DFT results

| Formula | Symmetry | System | Method | Remark | Maximum zone-center phonon frequency (no LO-TO splitting) [cm⁻¹] | measured |
|---|---|---|---|---|---|---|
| CdI2-type SiS2 | P-3m1 | +1% uniaxial strain along [11-20], other dimensions held | PBEsol+D3(BJ) | without LO-TO splitting | 580 | unstrained SiS2 (bulk chain structure of edge-sharing tetrahedra, Ibam): highest zone-centre phonon 630 cm⁻¹ (Raman) |